According to PW91, Zn4Sn2SiGeN8 (P1, #1) (-3% biaxial strain in the (001) plane) has a computed minimum direct energy gap of 1.481 eV.
At the LDA level, rock-salt tin telluride (+1.6% uniaxial strain along [110]) shows an atomic volume of 31.0 Å3/atom. Experimentally, unstrained SnTe (Fm-3m) has a volume of 31.11 Å³/atom (diffraction).
According to PBEsol, TaNb6N7 (R-3, #148) has an atomic volume of 10.5 Å3/atom.
According to PBEsol, Cs2NaCoF6 (R-3m, #166) (+1% biaxial strain in the (0001) plane, other dimensions held) (remark: doubtful: the gap is so narrow that the bands may be crossed or inverted) has a computed Eg of 0.05 eV.
According to PBEsol, Ge3Si3N8 (P-6, #174) (-0.8% biaxial strain in the (0001) plane) has a computed minimum direct energy gap of 3.321 eV.
At the PBE level, Co3Cu5 (P2/m, #10) shows a DOS within ~0.2 eV of EF of 0.741 states/eV per atom, a spin polarization near the Fermi level of -57.29 % and a largest local magnetic moment (spin contribution) of 1.805 μB.
According to PBEsol, anatase hafnium oxide (I4_1/amd, #141) has a lattice constant a of 3.973 Å, a c of 10.46 Å, a volumetric mass density of 8.467 g/cc and a mean distance to the closest neighbouring atom of 2.048 Å. When HfO2 (tetragonal, P42/nmc) is measured, the density is 10.1 g/cm³.
At the AM05 level, LuTaO4 (P-4m2) shows a hole effective mass (harmonic mean over directions) of 1.414 m_0.
At the SevenNet-0 (machine-learned potential) level, bismuth oxyselenide (I4/mmm, #139) (-0.8% biaxial strain in the (110) plane) shows an atomic volume of 18.9 Å3/atom. In the lab, unstrained Bi2O2Se (I4/mmm) shows a volume of 18.49 Å³/atom (diffraction).
According to PBEsol, Na4LiF5 (R-3m, #166) (+1% uniaxial strain along [0001], other dimensions held) has a mean distance to the closest neighbouring atom of 2.260 Å, a shortest center-to-vertex distance in the Na coordination polyhedron of 2.304 Å and a largest Na–ligand distance in the first coordination shell of 2.305 Å.
According to r2SCAN, ZnNi2O4 spinel (spins ferromagnetic) (remark: doubtful: it includes the strain energy of another functional's geometry) has a formation energy of -1.28 eV/atom.
According to PBEsol, an isolated sheet of MoSeTe (+2.4% biaxial strain in its plane) has a lowest zone-centre optic mode frequency (negative when imaginary) of 136.0 1/cm.
At the revTPSS level, an isolated sheet of InBiSTe2 (remark: doubtful) shows an ionisation energy of 6.01 eV.
At the r2SCAN level, HfZrSe4 (R-3m) shows a formation energy of -1.18 eV/atom.
At the PBE level, PdNi (Pm-3m, #221) shows an atomic volume of 13.3 Å3/atom.
At the PET-OMAD-S (machine-learned potential) level, CuRh2N2Cl2 (R3m, #160) (+1.5% biaxial strain in the (11-20) plane) shows a ΔE vs. the undeformed cell of 3.526 meV atom⁻¹ and an average in-plane stress (tensile positive) of 2.689 GPa.
According to PBEsol, Cs2HgSe (Fm-3m, #225) has a formation energy of -0.77 eV/atom.
According to MACE-MPA-0 (machine-learned potential), Mg4GeSiO8 (F-43m, #216) has a longitudinal wave velocity of the polycrystalline aggregate of 8.761 km s⁻¹, a transverse wave speed cT in a polycrystalline solid of 5.148 km s⁻¹ and a θD from the mean sound velocity of 784.8 K.
At the LAK level, AlB2N3 (Fmm2, #42) shows an average electron effective mass of 0.65 m_0.
According to PBEsol, an isolated sheet of MnFeTe2 (+1% uniaxial strain in its plane, at right angles to a shortest lattice vector) has a DOS within ~0.2 eV of EF of 0.614 states/eV per atom, a spin polarization near the Fermi level of 51.18 %, a largest local magnetic moment (spin contribution) of 2.084 μB, a ΔE vs. the undeformed cell of 0.089 meV atom⁻¹ and a uniaxial stress as force per unit width (positive for tension) of 0.056 N/m.
At the PBE level, Ag2Se (I4/mmm) shows an atomic volume of 22.3 Å3/atom. As measured, Ag2Se (P212121) has a volume of 19.86 Å³/atom (290 K, diffraction).
According to r2SCAN, Hf2ZrSnO8 (I-42m, #121) has an atomic volume of 11.2 Å3/atom.
At the r2SCAN level, Hf2Ti3N5 (Immm, #71) (+0.8% biaxial strain in the (001) plane) shows a lattice constant a of 3.114 Å, a lattice parameter b of 4.407 Å, a c of 15.33 Å, a volumetric mass density of 9.005 g/cc, a mean distance to the closest neighbouring atom of 2.158 Å and a shortest center-to-vertex distance in the Hf coordination polyhedron of 2.179 Å.
At the PBEsol level, half-Heusler TiPtSn (+3% biaxial strain in the (001) plane) (remark: doubtful) shows a static relative permittivity of 26.9.